{"compound": "CH4", "space_group": "C2/c", "system": "at 4 GPa", "method": "HSE06+D3", "calculated smallest direct gap [eV]": 9.736}
{"compound": "VNIBr3", "space_group": "P-1", "method": "rVV10", "calculated smallest direct gap [eV]": 0.850}
{"compound": "Pb2SeS", "space_group": "C2/m", "method": "HSE", "calculated smallest direct gap [eV]": 0.832, "experiment": "PbS0.5Se0.5 (alloy, Fm-3m): band gap 0.33 eV (300 K)"}
{"compound": "RbAgZnS2", "space_group": "C2/c", "method": "DD-RSH-CAM", "calculated smallest direct gap [eV]": 2.848, "experiment": "RbAgZnS2 (alloy, I4/mmm): band gap 2.05 eV (UV-vis diffuse reflectance)"}
{"compound": "GeCO2Cl", "space_group": "C2/m", "system": "on the lattice of PbCO2Cl", "method": "HSE", "calculated smallest direct gap [eV]": 3.691}
{"compound": "β-cristobalite SiO2", "space_group": "I-42d", "system": "+1.2% shear strain between [110] and [001]", "method": "HSE", "calculated smallest direct gap [eV]": 7.705, "experiment": "unstrained SiO2 (P42/mnm): optical gap 8.75 eV (single crystal, 290 K, optical absorption threshold)"}
{"compound": "SbS2", "space_group": "C2/m", "system": "under biaxial strain of +0.5% in the (001) plane", "method": "rVV10", "calculated smallest direct gap [eV]": 0.780}
{"compound": "SrTaNO2", "space_group": "P4mm", "method": "WC", "calculated smallest direct gap [eV]": 0.985, "experiment": "SrTaNO2 (perovskite, I4/mcm): optical gap 2.1 eV (powder, from absorption onset wavelength, diffuse reflectance)"}
{"compound": "tetragonal yttrium orthoniobate", "space_group": "I41/a", "system": "-0.75% axial strain in the [001] direction", "method": "HSE", "calculated smallest direct gap [eV]": 5.622, "experiment": "unstrained YNbO4 (C2/c): band gap 4.4 eV (transmittance)"}
{"compound": "YScInN3", "space_group": "P3m1", "system": "-3% biaxial strain in the (0001) plane, other dimensions held", "method": "DD-RSH-CAM", "calculated smallest direct gap [eV]": 3.077}
{"compound": "In2BP3", "space_group": "I-4m2", "system": "ε_biax = -3.6% in the (001) plane, all other strains zero", "method": "HSE", "calculated smallest direct gap [eV]": 0.846}
{"compound": "chalcopyrite NaPN2", "space_group": "I-42d", "method": "HSE", "calculated smallest direct gap [eV]": 6.327}
{"compound": "Mg6TeS5", "space_group": "Cm", "method": "GLLB-SC", "calculated smallest direct gap [eV]": 4.907}
{"compound": "CsNaIn2O2", "space_group": "Cm", "method": "r²SCAN", "calculated smallest direct gap [eV]": 1.640}
{"compound": "MgCd2Zn3O6", "space_group": "R3", "method": "GGA-PBEsol", "calculated smallest direct gap [eV]": 0.619}
{"compound": "chalcopyrite CdGeAs2", "space_group": "I-42d", "method": "r²SCAN", "remark": "doubtful: the gap is so narrow that the bands may be crossed or inverted", "calculated smallest direct gap [eV]": 0.104, "experiment": "band gap 0.55 eV (chalcopyrite)"}